Calculations on YSc7In4N12 (space group I4mm) with PBEsol yield an excess enthalpy over a mechanical mixture of P4/mmm Sc2InN3 and P4/mmm Y2InN3 of 13.88 meV/atom.

Calculations on a neutral vacant aluminum site (VAl) (10-fold site) in AlCu (space group No. 11) (Cu-rich limit, 32-atom supercell) with PBEsol yield a ΔEf of 0.8 eV.

Calculations on the (110) TiVSi4 surface (space group No. 22) (6.1 Å thick) with PBE yield a surface energy γ of 2.3 J/m^2.

Calculations on TiInO3 (space group No. 161) with SCAN (remark: doubtful: it includes the strain energy of another functional's geometry) yield an excess enthalpy over a mechanical mixture of R-3c In2O3 and R-3c Ti2O3 of 105.6 meV/atom.

With r²SCAN, we obtain for ordered Ta1.5Nb0.5O5 (space group No. 8) (remark: doubtful: it includes the strain energy of another functional's geometry) an excess enthalpy over a mechanical mixture of Cmmm Ta2O5 and Cmmm Nb2O5 of -0.257 meV/atom.

Calculations on a two-dimensional crystal of FeCl2 (space group No. 166) (2-layer slab) with PBE yield a WF of 5.4 eV.

With PBEsol, we obtain for Sb substituting for Te in PtSeTe (space group P3m1) (16.7% Sb) a cell parameter a of 3.909 Å, a lattice parameter c of 4.935 Å, an avg. dopant–NN distance (3 neighbors) of 2.653 Å and a relative change in volume per atom of -0.303 %.

With r²SCAN, we obtain for a neutral vacant silicon site (VSi) in ordered Ge0.5Si0.5O2 (space group No. 20) (24-site supercell, all Δμ = 0 relative to the elemental phases) a ΔEf of 15.5 eV.

With r²SCAN+D3(BJ), we obtain for Tl2O (space group No. 166) a volume of 23 Å^3/atom. Experimentally, it has a volume of 22.51 Å³/atom (diffraction).

Calculations on the (110) CoAu surface (space group No. 123) (3.9 Å thick) with PBE yield an average nearest-neighbor distance of 2.488 Å, a film thickness t from the outermost nuclear positions of 2.272 Å and a minimum interatomic distance of 2.351 Å.

With r²SCAN+D3(BJ), we obtain for HfSnTeS3 (space group No. 6) a volume of 26 Å^3/atom.

With PBEsol, we obtain for the (11-20) CuCrS2 surface (space group No. 160) (3.5 Å thick) (remark: doubtful: differences from other cells or methods may come from unequal k-meshes, smearings or other settings) a largest atomic spin magnetic moment of 2.537 μB.

With PBE+D3(BJ), we obtain for a two-dimensional crystal of WMo2S6 (space group No. 8) (1-layer slab) an average nearest-neighbor distance of 2.403 Å, a vertical distance between the top and bottom atoms of 3.142 Å, a cell parameter a of 3.155 Å and a length of lattice vector b of 16.39 Å.

Calculations on a molybdenum dopant on a zirconium site (MoZr) (site 2 of 2) in HfZr2TiN4 (space group No. 10) (on 1 of 8 sublattice sites) with r²SCAN yield an energy of substitution of 2.9 eV.

With PBE, we obtain for MnP-type PtSi an electronic density of states near the Fermi level (within about 0.4 eV) of 0.246 states/eV per atom.

With r²SCAN, we obtain for the (110) TaRu2Al surface (space group No. 123) (8.7 Å thick) a WF of 4.7 eV.